When CsRu2As2 [I4/mmm, no. 139] is calculated with r²SCAN, the lattice constant a is 4.076 Å and the cell parameter along the c axis is 14.694 Å.
When wurtzite Al0.75Sc0.25N with Y on 8.33% of the cation sites ((0001) film at -2% biaxial strain, one quasi-random Al32Sc12Y4N48 cell) is calculated with r²SCAN (remark: not checked against measurements), the a is 3.221 Å and the cell parameter c is 5.155 Å.
We ran HSE06 on wurtzite GaN with Mg on 25% of the cation sites and Si on 25% of the cation sites (stress-free, one quasi-random Ga24Mg12Si12N48 cell) (remark: not checked against measurements) and found that its a is 3.165 Å and its cell parameter c is 5.089 Å.
When Y-substituted wurtzite AlN (25% cation-site substitution) (zero stress, one Al36Y12N48 special quasirandom structure (SQS)) is calculated with r²SCAN (remark: not checked against measurements), the a is 3.288 Å and the cell parameter c is 5.130 Å.
We ran GGA-PBEsol on wurtzite-type AlN with magnesium substituted on 16.7% and zirconium on 16.7% of the cation sites (zero stress, one Al32Mg8Zr8N48 special quasirandom structure (SQS)) (remark: not checked against measurements) and found that its a is 3.251 Å and its cell parameter c is 5.034 Å.
We ran r²SCAN+rVV10 on Al0.67Sc0.33N, layered hexagonal, buckling suppressed by constraint, La dopant on 8.33% of cation sites (epitaxial constraint: wurtzite-phase (0001), biaxial strain +3%, single quasirandom configuration, Al28Sc16La4N48) (remark: not checked against measurements) and found that its a is 3.429 Å and its cell parameter c is 4.538 Å.
When Ba-alloyed SrTiO3 perovskite with 3 Ba on the Sr sublattice per 4 formula units (lowest arrangement found, (001) film clamped to the lattice of LaNiO3, space group P4mm, pseudocubic axes a ≤ b) is calculated with GGA-PBEsol (remark: not checked against measurements; for one orientation of the dopants), the lattice constant a is 3.796 Å, the cell length b is 3.796 Å, the unit-cell edge length c is 4.325 Å, the formula-unit volume is 62.31 Å^3 and the average M–X–M angle between connected octahedra is 168.3 °.
We ran r²SCAN+rVV10 on wurtzite-type GaN doped with magnesium on 2.08% of the cation sites and oxygen on 2.08% of the anion sites (zero stress, one Ga47MgN47O special quasirandom structure (SQS)) (remark: not checked against measurements) and found that its a is 3.180 Å and its cell parameter c is 5.176 Å.
We ran r²SCAN+rVV10 on rock-salt GaN doped with 20.8 at.% Sc (cation basis) (zero stress, one Ga38Sc10N48 special quasirandom structure (SQS)) and found that its a is 4.276 Å.
When Au2PbP2 [Cmcm, no. 63] (setting with a shortest and b longest) is calculated with r²SCAN, the lattice constant a is 3.283 Å, the b-axis length is 11.444 Å and the cell parameter along the c axis is 11.265 Å. Experiment gives it a = 3.236, b = 11.371, c = 11.218 Å (X-ray diffraction, on the paper's own axes).
When zinc blende AlN co-doped with 33.3% Ca and 16.7% V on the cation sites (zero stress, one Al24Ca16V8N48 special quasirandom structure (SQS)) is calculated with GGA-PBEsol (remark: not checked against measurements), the a is 4.653 Å.
We ran RPBE on V3B2 [P4/mbm] and found that its lattice constant a is 5.7586 Å and its cell parameter along the c axis is 3.0363 Å. Measurements on it find a = 5.76, c = 3.04 Å (D5a).
We ran GGA-PBEsol on rutile GeO2 (stress-free, space group P42/mnm, the ideal rutile cell's axes a ≤ b) and found that its lattice constant a is 4.427 Å, its cell length b is 4.427 Å, its unit-cell edge length c is 2.883 Å and its formula-unit volume is 28.25 Å^3.
We ran HSE06 on Er-substituted wurtzite GaN (4.17% cation-site substitution) (zero stress, one Ga46Er2N48 special quasirandom structure (SQS)) (remark: not checked against measurements) and found that its a is 3.209 Å and its cell parameter c is 5.201 Å.
When layered hexagonal (held flat) GaN with Zn on 8.33% of the cation sites and Si on 8.33% of the cation sites (stress-free, one quasi-random Ga40Zn4Si4N48 cell) is calculated with r²SCAN (remark: not checked against measurements), the a is 3.292 Å and the cell parameter c is 4.688 Å.
We ran r²SCAN+rVV10 on polar orthorhombic (Pca21) Hf0.5Zr0.5O2 with Mg on 3.12% of the cation sites and compensating vacancies on 1.56% of the O sites ((001) thin film under +1% biaxial strain, one quasirandom Zr16Hf15MgO63 supercell) (remark: not checked against measurements) and found that its a is 5.294 Å, its b-axis length is 5.088 Å and its cell parameter c is 5.045 Å.